Simulation summary

compound & space group & case & measured & method & volume [Å³ per atom] \\
\hline
tetragonal NaNbO3 & No. 127 & - & NaNbO3 (Pbcm): volume 11.89 Å³/atom (diffraction) & PBE & 12.1 \\
InAlO3 & No. 155 & -2.25% biaxial strain in the (11-20) plane & - & MACE-MPA-0 (machine-learned potential) & 10.6 \\